When RbSb [P212121] is calculated with HSEsol, the formation energy from the elements is -0.5 eV per atom. In the lab, RbSb (P212121) shows a formation enthalpy of -100 kJ/mol (298.15 K, National Bureau of Standards selected value).
When Nb2Rb3AsSe11 [Cc] is calculated with DFT-LDA, the V/N is 27 Å3/atom. In experiments on it, the volume is 29.12 Å³/atom (diffraction).